First-principles data

[GGA-PBE] AlGaN2 (Pmc21, #26): lowest Γ-point phonon frequency excluding acoustic modes (imaginary reported as negative) = 139.9 cm⁻¹, mean clamped-ion dielectric constant = 5.158, n_avg (long-wavelength limit, mean over directions) = 2.271 [experiment: Al0.5Ga0.5N (alloy, P63mc): electronic permittivity = 4.4 (film, in the basal plane, infrared ellipsometry)]
[GGA-PBEsol] GaAl3As4 (P-43m, #215), biaxially strained by -2.25% in the (111) plane: lowest Γ-point phonon frequency excluding acoustic modes (imaginary reported as negative) = 73.47 cm⁻¹
[MACE-MPA-0 (machine-learned potential)] AlIn2ScO6 (P-6m2, #187): lowest Γ-point phonon frequency excluding acoustic modes (imaginary reported as negative) = 80.73 cm⁻¹
[SevenNet-l3i5 (machine-learned potential)] Hg2GaAlO4 (P-3m1): lowest Γ-point phonon frequency excluding acoustic modes (imaginary reported as negative) = -25.30 cm⁻¹
[PET-OMat-S (machine-learned potential)] cubic PbTiO3 (Pm-3m): lowest Γ-point phonon frequency excluding acoustic modes (imaginary reported as negative) = -191.0 cm⁻¹
[SevenNet-l3i5 (machine-learned potential)] Sn4CdS5 (I4/mmm, #139): lowest Γ-point phonon frequency excluding acoustic modes (imaginary reported as negative) = -95.24 cm⁻¹
[GGA-PBE] ZnCd2 (I4/mmm, #139): lowest Γ-point phonon frequency excluding acoustic modes (imaginary reported as negative) = 60.42 cm⁻¹
[r²SCAN+D3(BJ)] w-InN, +1.5% shear deformation between [11-20] and [0001]: lowest Γ-point phonon frequency excluding acoustic modes (imaginary reported as negative) = 86.36 cm⁻¹